We ran MEAM (force field) on Al5Mg2 [I4/mmm] (+1.2% [110] uniaxial strain) and found that its V/N is 18.4 A^3/atom.
When Fe2CoPt [P-6m2] is calculated with EAM (force field), the V/N is 11.9 A^3/atom.
When epsilon-titanium hydride is calculated with DFT-PBEsol, the V/N is 7.0 A^3/atom. In the lab, it shows a volume of 7.25 Å³/atom (diffraction).
We ran DFT (LDA) on nickel monoaluminide (NiAl) [R-3m] (ε_biax = +1.6% in the (0001) plane) and found that its V/N is 12.1 A^3/atom. When unstrained NiAl (Pm-3m) is measured, the volume is 11.96 Å³/atom (diffraction).
When antimony (Sb) [P4/mmm] is calculated with DFT-r2SCAN, the V/N is 29.5 A^3/atom. Experiment gives Sb (R-3m) a volume of 29.96 Å³/atom (4 K, diffraction).
When GeHfO12Si4 [C2] (at 9 GPa) is calculated with DFT-PBEsol, the V/N is 10.8 A^3/atom.
When BaO6SnTi2 [P4/mmm] is calculated with DFT-PBEsol, the V/N is 12.2 A^3/atom.
We ran DFT (LDA) on FeHSe2 [Pnnm] and found that its V/N is 13.3 A^3/atom.
When GeO4Si [I-4] (ε_biax = +2.4% in the (110) plane) is calculated with PET-OMat-S (machine-learned potential), the V/N is 16.5 A^3/atom.
When GaN4Sc3 [Pmmm] is calculated with DFT-PBE, the V/N is 11.2 A^3/atom.
We ran DFT-r2SCAN on AlAsIn2N2 [P3m1] and found that its V/N is 17.8 A^3/atom.
We ran DFT-PBE on ZrTiSi2 [Pmn21] (at 5 GPa) and found that its V/N is 15.8 A^3/atom.
We ran MACE-MPA-0 (machine-learned potential) on C2CuHgO6 [R-3] and found that its V/N is 11.2 A^3/atom.
When Cr3GaO [Pm-3m] (at 15 GPa) is calculated with SevenNet-l3i5 (machine-learned potential), the V/N is 9.8 A^3/atom.
We ran PBE+U on CsNiMo2O8 [P-3] and found that its V/N is 19.2 A^3/atom.
When cubic perovskite barium ruthenate is calculated with DFT-r2SCAN, the V/N is 13.0 A^3/atom. Experimentally, BaRuO3 (R-3m) has a volume of 13.78 Å³/atom (diffraction).